Calculated properties

Within r2SCAN, Ti2Ta2Nb3B4C4 [Immm] is found to have a calculated energy gap of 0.00 eV.
Within r2SCAN, CrZr31O15N33 [P1] (remark: the magnetic order is undecided) is found to have a largest site-resolved magnetic moment of 0.90 μB.
Within r2SCAN, IrOsSbTeSeS [Pc] is found to have a net magnetic moment μ of 0.00 μB/atom.
Li4MgN2 [P63mc] was studied in derived from HSE06, and from the study of doping limits (r2SCAN, against HSE06's band edges), where its energy span from the hole-doping limit to the electron-doping limit equals 0.86 eV.
The (010) surface of Ba3Al12Se20 [Pmn21] was studied in r2SCAN (remark: on (010), with the saddle 0.45 eV below the gas), where its dissociative adsorption barrier of gas-phase NH3 (r2SCAN) equals 0.00 eV.
Within r2SCAN, Hf11Sn2N10 [P63/mmc] is found to have a B_0 of 202 GPa.
Mn2CoSb [P4/nmm] was studied in r2SCAN, where its net magnetic moment μ equals 0.48 μB/atom. In the lab, Mn2CoSb (F-43m) shows a saturation moment per atom of 0.98 μB (polycrystal, 5 K, SQUID).
Within BEEF-vdW, on RPBE's structures, a (114)-oriented surface of MgPd2Ga [I4/mmm] (slab: large) is found to have an energy of adsorption E_ad of hydrogen at the BEEF-vdW level of -0.10 eV, a CO adsorption energy (BEEF-vdW) of -0.57 eV and a BEEF-vdW adsorption energy difference E_ads(H) − E_ads(CO) of 0.47 eV.
Within r2SCAN, MgZrAs2 [P63mc] is found to have a cell volume per atom of 20.9 Å³ per atom.
CaSi2B2O8 [Pnma] (ion: O, by: vacancy, directions: 1) was studied in r2SCAN (on a learned potential's structures, which DFT didn't relax again where its forces were small, with any size correction from that potential's own relaxations), where its diffusion barrier of oxygen vacancies along the easiest route equals 2.37 eV.
Within r2SCAN, a (10-1)-oriented surface of α-ThC2 is found to have a vacuum work function of 2.25 eV. As measured, ThC2 (C2/c) has a work function of 3.5 eV (Richardson constant about 550 A/cm2K2).
A (110)-oriented surface of Cs3TlNi2Te4 [Cmcm] was studied in HSE06, as a correction to r2SCAN (remark: the crystal distorts in a learned potential), where its ionisation energy calculated with HSE06 equals 3.48 eV and its depth of the HSE06 conduction band minimum below the vacuum level equals 1.92 eV.
Within r2SCAN, an interstitial hydrogen atom in MgHf3N4 [Pm-3m] is found to have an interstitial hydrogen binding energy of -1.70 eV.
Bi2CuB2O7 [P-421m] was studied in HSE06+D3, where its cell volume per atom equals 11.2 Å³ per atom.
Within r2SCAN, a (001)-oriented surface of Ta4Mo2Ni16Ge7 [I4/mmm] (spin polarisation off) is found to have a specific surface energy of 2.01 J/m².
Within r2SCAN, a (001)-oriented surface of Li8NbO6 [P-1] is found to have an ionization potential (IP) of 3.27 eV.